| Compound | Symmetry | Functional | Remark | Result | lab value |
|---|---|---|---|---|---|
| HfSiO4 (hafnium(IV) silicate) | Cmmm | DFT-PBEsol | without LO-TO splitting | top zone-centre optical mode 853 cm^-1 | HfSiO4 (I41/amd): highest zone-centre phonon 1022 cm⁻¹ (powder, Raman spectroscopy) |
| sellaite (magnesium difluoride) | - | PET-MAD-S 1.6+D3(BJ) (machine-learned potential) | - | average volume per atom 10.7 Å^3/atom | volume 10.73 Å³/atom (diffraction) |
| ZrGeSi2O8 | P2/m | DFT (LDA) | - | electron band mass 0.67 mₑ | - |
| Ag5SbS4 | Cmc21 | DFT-PBEsol | - | length of lattice vector a 7.689 Å; cell length b 12.13 Å; cell parameter along the c axis 8.560 Å; crystallographic density D_x 6.565 g/cc; average nearest-neighbor distance ⟨d_NN⟩ 2.474 Å | a = 7.873, b = 12.467, c = 8.583 Å (diffraction, on the paper's own axes), density 6.3 g/cm³ (stephanite, single crystal, X-ray density, X-ray diffraction) |